At the PET-MAD-S 1.6 (machine-learned potential) level, Ga2AlP2Sb (Imm2) (remark: without LO-TO splitting) shows a highest Γ-point phonon frequency of 407 cm-1. According to PET-MAD-S 1.6 (machine-learned potential), CdBiO2Cl (Cmcm, #63) (remark: without LO-TO splitting) has a highest Γ-point phonon frequency of 572 cm-1. At the CHGNet 0.3.0 (machine-learned potential) level, rock-salt LaAs (Fm-3m, #225) (remark: without LO-TO splitting) shows a highest Γ-point phonon frequency of 64 cm-1. According to PBEsol+U, cubic perovskite KNiF3 (biaxially strained by +1.5% in the (001) plane, cell otherwise fixed) (remark: not the ground state; without LO-TO splitting) has a highest Γ-point phonon frequency of 461 cm-1. Experimentally, unstrained KNiF3 (Pm-3m) has a highest zone-centre phonon of 448 cm⁻¹ (at room temperature, by infrared reflectivity). At the DFT-PBE level, In3GaSb4 (P-43m, #215) (remark: doubtful; without LO-TO splitting) shows a highest Γ-point phonon frequency of 184 cm-1. At the MACE-MPA-0 (machine-learned potential) level, TlSbSn2O6 (Amm2, #38) (remark: without LO-TO splitting) shows a highest Γ-point phonon frequency of 636 cm-1. At the DFT-PBE level, Pb2GeSn (R3m, #160) (remark: without LO-TO splitting) shows a highest Γ-point phonon frequency of 191 cm-1. At the DFT-PBE level, TaSi (Fm-3m, #225) (remark: without LO-TO splitting) shows a highest Γ-point phonon frequency of 356 cm-1. According to MACE-MPA-0 (machine-learned potential), Rb2NiTe2 (Immm, #71) (uniaxial strain ∥ [010]: -2%) (remark: without LO-TO splitting) has a highest Γ-point phonon frequency of 223 cm-1. According to DFT-PBEsol, LiIn (Pm-3m, #221) (remark: without LO-TO splitting) has a highest Γ-point phonon frequency of 307 cm-1. At the Buckingham (force field) level, rutile (TiO2) (remark: without LO-TO splitting) shows a highest Γ-point phonon frequency of 870 cm-1. Experiment gives it a highest zone-centre phonon of 826 cm⁻¹ (rutile, B2g, highest Raman-active mode). According to MACE-MPA-0 (machine-learned potential), RuCo2PdSi8 (P2/m, #10) (remark: without LO-TO splitting) has a highest Γ-point phonon frequency of 362 cm-1. At the DFT-PBE level, a 2D sheet of MoSeTe (remark: without LO-TO splitting) shows a highest Γ-point phonon frequency of 316 cm-1. At the DFT-PBEsol level, Mg3Hg3Zn2Se8 (Cmm2, #35) (remark: without LO-TO splitting) shows a highest Γ-point phonon frequency of 302 cm-1. At the LAK level, beta-tin Si (I41/amd) (+2% biaxial strain in the (001) plane) (remark: without LO-TO splitting) shows a highest Γ-point phonon frequency of 303 cm-1. Experimentally, unstrained Si (Fd-3m) has a highest zone-centre phonon of 520.9 cm⁻¹ (Raman). According to rev-vdW-DF2, Ge2TeSe (P4/mmm, #123) (remark: without LO-TO splitting) has a highest Γ-point phonon frequency of 88 cm-1. At the DFT-PBEsol level, NiSe (P42/mmc, #131) (remark: without LO-TO splitting) shows a highest Γ-point phonon frequency of 318 cm-1. At the DFT-PBEsol level, LiI (Fm-3m) (-2% biaxial strain in the (001) plane) (remark: without LO-TO splitting) shows a highest Γ-point phonon frequency of 200 cm-1. In the lab, LiI (Fm-3m) shows a highest zone-centre phonon of 144 cm⁻¹ (film, far-infrared transmission). According to PET-MAD-S 1.6 (machine-learned potential), hcp Cd (P63/mmc, #194) (uniaxial strain ∥ [11-20]: +0.75%) (remark: without LO-TO splitting) has a highest Γ-point phonon frequency of 91 cm-1. At the PET-MAD-S 1.6+D3(BJ) (machine-learned potential) level, α-CsPbI3 (Pm-3m, #221) (at p = 1 GPa) (remark: without LO-TO splitting) shows a highest Γ-point phonon frequency of 107 cm-1. According to DFT-PBE, InGa3O6 (R3, #146) (uniaxial strain ∥ [0001]: +1.2%) (remark: without LO-TO splitting) has a highest Γ-point phonon frequency of 620 cm-1. At the WC level, CoH (Fm-3m, #225) (remark: without LO-TO splitting) shows a highest Γ-point phonon frequency of 732 cm-1. According to PET-OMat-S (machine-learned potential), Ga6Al2P7As (P3m1) (remark: without LO-TO splitting) has a highest Γ-point phonon frequency of 441 cm-1. According to DFT-PBE, a 2D sheet of Sn2ZnO3 (in-plane strain: +2%, biaxial) (remark: without LO-TO splitting) has a highest Γ-point phonon frequency of 496 cm-1.